Calculated properties

K2Cs2RbF5 (C2/m) by r2SCAN+rVV10 → volume per atom 22 Å³/atom
GaNaGeSe2S2 (C2) by DFT-LDA → volume per atom 24 Å³/atom
Al3GaGd (Fmm2) by r2SCAN meta-GGA → volume per atom 19 Å³/atom
GaW2C (R3m), ε_biax = -1.2% in the (0001) plane by HSE06 hybrid DFT → volume per atom 13 Å³/atom
A15 GaV3, ε_biax = +1.5% in the (001) plane by PET-MAD-S 1.6 (machine-learned potential) → volume per atom 14 Å³/atom
PtTa (P4/mmm) by rMS-RPBEl → volume per atom 16 Å³/atom
InSiTe3 (P-31m), uniaxial strain ε = -0.8% along [1-100] by MACE-MPA-0+D3(BJ) (machine-learned potential) → volume per atom 31 Å³/atom
TiBr2Cl (P1) by HSE06+D3(BJ) → volume per atom 26 Å³/atom
Al2InN3 (P-3m1) by PET-OMat-S (machine-learned potential) → volume per atom 10 Å³/atom
MgHgSn2P4 (I-4), +1.6% uniaxial strain along [001] by MACE-MPA-0 (machine-learned potential) → volume per atom 26 Å³/atom
AlGaK2O4 (I-4) by DFT (PBEsol) → volume per atom 15 Å³/atom
Al2In2N3P (Cm) by DFT-LDA → volume per atom 15 Å³/atom
Mg2STe (P3m1), uniaxial strain ε = -3% along [0001] by DFT (PBEsol) → volume per atom 27 Å³/atom
LiPbCl3 (Pm) by optB86b-vdW → volume per atom 27 Å³/atom
ReNb3S8 (R3m) by rVV10 → volume per atom 19 Å³/atom
KRbCs2Cl2F2 (P2/m) by DFT (PBEsol) → volume per atom 32 Å³/atom
orthorhombic Sb2Se3 (Pnma), ε_biax = -3% in the (100) plane by DFT-LDA → volume per atom 26 Å³/atom [experiment: unstrained Sb2Se3 (Pnma): volume 26.92 Å³/atom (diffraction)]
zinc-blende CdSe by PET-OMAD-S (machine-learned potential) → volume per atom 28 Å³/atom [experiment: CdSe (P63mc): volume 28.05 Å³/atom (diffraction)]
cubic TiS2 (Fd-3m) by GFN1-xTB (tight binding) → volume per atom 19 Å³/atom [experiment: TiS2 (C2/m): volume 39.12 Å³/atom (diffraction)]
InAlS3 (C2/m) by BEEF-vdW → volume per atom 25 Å³/atom
TlSbF4 (C2), ε_biax = +2% in the (001) plane by r2SCAN meta-GGA → volume per atom 20 Å³/atom [experiment: unstrained TlSbF4 (P21/c): volume 18.04 Å³/atom (diffraction)]
SnHgAg2STe3 (Cm), P = 6 GPa by CAM-B3LYP+SOC → volume per atom 29 Å³/atom
CoCa2O3 (Immm) by CHGNet 0.3.0 (machine-learned potential) → volume per atom 13 Å³/atom [experiment: CoCa2O3 (Cm): volume 19.71 Å³/atom (diffraction)]
L12 Mn3Ge (Pm-3m) by optB86b-vdW → volume per atom 12 Å³/atom